Simulation summary

HSE06 gives Hg_In (site 3 of 3) in monoclinic In2AlAs3 in C2 (25% Hg doping) a calculated maximum bandgap in the neighbourhood of the Fermi energy of 0.659 eV and a calculated E_LUMO − E_HOMO of 0.000 eV. HSE06 predicts that Al substituting for Cd in CdZnO2 in Cmmm (1 in 8) has a calculated maximum bandgap in the neighbourhood of the Fermi energy of 1.525 eV and a calculated E_LUMO − E_HOMO of 0.000 eV. As measured, undoped Ba3SiO (orthorhombic inverse perovskite, Pnma) has a band gap of 0.62 eV (ceramic, 300 K, diffuse reflectance). BEEF-vdW gives neutral V_Si in orthorhombic Ba3SiO in Pnma (40 atoms/cell) a calculated maximum bandgap in the neighbourhood of the Fermi energy of 0.311 eV and a calculated E_LUMO − E_HOMO of 0.000 eV. PBEsol+D3(BJ) gives As_S (next to 4 Mg) in trigonal Mg3Cd3S2Se4 in P3m1 (1-in-8 replacement) a calculated maximum bandgap in the neighbourhood of the Fermi energy of 0.738 eV and a calculated E_LUMO − E_HOMO of 0.000 eV. GGA-PBEsol gives monoclinic AgInSe2O8 in C2/m a calculated maximum bandgap in the neighbourhood of the Fermi energy of 0.675 eV and a calculated E_LUMO − E_HOMO of 0.675 eV. When undoped Ga0.6In0.4Sb (alloy, F-43m) is measured, the band gap is 0.4 eV (polycrystal, 300 K, electrical and optical). HSE06 predicts that Cd_Ga (site 2 of 2) in orthorhombic In2Ga3Sb5 in F222 (1-in-9 replacement) has a calculated maximum bandgap in the neighbourhood of the Fermi energy of 0.369 eV and a calculated E_LUMO − E_HOMO of 0.000 eV. LDA predicts that neutral Cu_i in cubic CsB3H3 in Fm-3m (28 atoms/cell) has a calculated maximum bandgap in the neighbourhood of the Fermi energy of 3.190 eV and a calculated E_LUMO − E_HOMO of 0.000 eV. r2SCAN+rVV10 gives I substituting for Te (next to 3 Ca, 1 Pb and 2 Sr) in SrCa2PbTe4 in P2/m (1 in 16) a calculated maximum bandgap in the neighbourhood of the Fermi energy of 2.353 eV and a calculated E_LUMO − E_HOMO of 0.000 eV. When Al2SiO5 (Pnnm) is measured, the band gap is 9.2 eV (andalusite, 300 K, normal-incidence specular reflectance). RS-DDH predicts that andalusite (Al2SiO5) has a calculated maximum bandgap in the neighbourhood of the Fermi energy of 8.768 eV and a calculated E_LUMO − E_HOMO of 8.768 eV. Measurements on undoped SnO2 (P42/mnm) find a band gap of 3.47 eV (298 K). r²SCAN predicts that Na_Sn in rutile SnO2 in P42/mnm (12.5% Na doping) (remark: doubtful) has a calculated maximum bandgap in the neighbourhood of the Fermi energy of 1.104 eV. In experiments on undoped GeS2 (amorphous, glass), the optical gap is 3.2 eV (approximate). HSE06 predicts that Zn_Ge (site 1 of 2) in orthorhombic GeS2 in Fdd2 (1-in-12 replacement) has a calculated maximum bandgap in the neighbourhood of the Fermi energy of 2.851 eV and a calculated E_LUMO − E_HOMO of 2.851 eV. HSE06 gives monoclinic BaLaAuTe3 in P21/m a calculated maximum bandgap in the neighbourhood of the Fermi energy of 0.961 eV and a calculated E_LUMO − E_HOMO of 0.961 eV. HSE06 gives neutral Sb_As (site 5 of 6) in monoclinic Ga7As6Sb in Cm (42 atoms/cell) a calculated maximum bandgap in the neighbourhood of the Fermi energy of 0.518 eV and a calculated E_LUMO − E_HOMO of 0.518 eV. HSE06 predicts that neutral V_Hg in hexagonal MgHgI2 in P63/mmc (32 atoms/cell) has a calculated maximum bandgap in the neighbourhood of the Fermi energy of 3.531 eV and a calculated E_LUMO − E_HOMO of 3.531 eV. SCAN+rVV10 predicts that neutral V_C in beta-NiC2O4 (28 atoms/cell) (remark: not the ground state) has a calculated maximum bandgap in the neighbourhood of the Fermi energy of 1.941 eV and a calculated E_LUMO − E_HOMO of 1.941 eV. optB86b-vdW gives rhombohedral InAl3P4 in R3m a calculated maximum bandgap in the neighbourhood of the Fermi energy of 1.184 eV and a calculated E_LUMO − E_HOMO of 1.184 eV. When undoped CuAlS2 (I-42d) is measured, the band gap is 3.45 eV. GGA-PBEsol predicts that Te_Cu in chalcopyrite CuAlS2 (1-in-8 replacement) has a calculated maximum bandgap in the neighbourhood of the Fermi energy of 0.911 eV and a calculated E_LUMO − E_HOMO of 0.000 eV. LDA gives K2NaGaI4 in P2/m a calculated maximum bandgap in the neighbourhood of the Fermi energy of 2.790 eV and a calculated E_LUMO − E_HOMO of 2.790 eV. HSE06 predicts that neutral V_Sb in double perovskite Cs2NaSbCl6 (40 atoms/cell) (remark: doubtful: two programs disagree under PBEsol) has a calculated maximum bandgap in the neighbourhood of the Fermi energy of 2.869 eV and a net spin magnetic moment per cell of 1 Bohr magnetons. PBE0 gives neutral V_Si (site 2 of 2) in orthorhombic ZrSi3O8 in Cmmm (24 atoms/cell) (remark: doubtful: the run may have ended in a false, metastable or unconverged electronic or spin state) a calculated maximum bandgap in the neighbourhood of the Fermi energy of 4.654 eV, a calculated E_LUMO − E_HOMO of 0.219 eV, a net spin magnetic moment per cell of 1.999 Bohr magnetons and a largest local spin magnetic moment μ_spin of 0.767 Bohr magnetons. rVV10 gives neutral V_Al (site 1 of 3) in rhombohedral Al7P4Sb3 in R3 (42 atoms/cell) a calculated maximum bandgap in the neighbourhood of the Fermi energy of 1.112 eV and a calculated E_LUMO − E_HOMO of 0.000 eV. r²SCAN gives neutral Sr_Pb in tetragonal Sr4PbO5 in I4 (40 atoms/cell) a calculated maximum bandgap in the neighbourhood of the Fermi energy of 3.096 eV and a calculated E_LUMO − E_HOMO of 3.096 eV. RS-DDH gives trigonal Zn8S3Se3Te2 in P3m1 a calculated maximum bandgap in the neighbourhood of the Fermi energy of 1.393 eV and a calculated E_LUMO − E_HOMO of 1.393 eV. r²SCAN predicts that rhombohedral CsK2InCl6 in R3 has a calculated maximum bandgap in the neighbourhood of the Fermi energy of 4.408 eV and a calculated E_LUMO − E_HOMO of 4.408 eV. PBE0-1/3 predicts that neutral V_O (site 6 of 8) in trigonal Mg3Cd2Zn3O8 in P3m1 (64 atoms/cell) has a calculated maximum bandgap in the neighbourhood of the Fermi energy of 2.269 eV and a calculated E_LUMO − E_HOMO of 2.269 eV. GGA-PBEsol predicts that Sr_Sc in ScAlO3 perovskite in Pnma (1-in-8 replacement) has a calculated maximum bandgap in the neighbourhood of the Fermi energy of 4.511 eV and a calculated E_LUMO − E_HOMO of 0.000 eV. Experimentally, Ba2BiTaO6 (R-3) has a band gap of 3.2 eV (film, 40 nm, optical absorption). r²SCAN predicts that Cd substituting for Bi in Ba2BiTaO6 in R-3 (1 in 7) has a calculated maximum bandgap in the neighbourhood of the Fermi energy of 3.088 eV and a calculated E_LUMO − E_HOMO of 0.000 eV. GW (G0W0@r2SCAN) gives Pd_Zn in ZnGeO3 ilmenite (1-in-8 replacement) a calculated maximum bandgap in the neighbourhood of the Fermi energy of 2.917 eV and a calculated E_LUMO − E_HOMO of 2.917 eV. vdW-DF2 predicts that Na7PbLi8S8 in C2/m (close pair) has a calculated maximum bandgap in the neighbourhood of the Fermi energy of 1.730 eV and a calculated E_LUMO − E_HOMO of 1.008 eV. DD-RSH-CAM predicts that I_Cl (6-fold site) in tetragonal Cs2ScCl5 in P4/mmm (1-in-20 replacement) has a calculated maximum bandgap in the neighbourhood of the Fermi energy of 7.130 eV and a calculated E_LUMO − E_HOMO of 7.130 eV. r²SCAN predicts that C_N (site 4 of 7) in monoclinic Sc4Al3N7 in Cm (1-in-21 replacement) has a calculated maximum bandgap in the neighbourhood of the Fermi energy of 0.747 eV and a calculated E_LUMO − E_HOMO of 0.000 eV. GGA-PBEsol predicts that neutral O_i in monoclinic Al8As7Sb in Cm (48 atoms/cell) has a calculated maximum bandgap in the neighbourhood of the Fermi energy of 0.948 eV and a calculated E_LUMO − E_HOMO of 0.948 eV.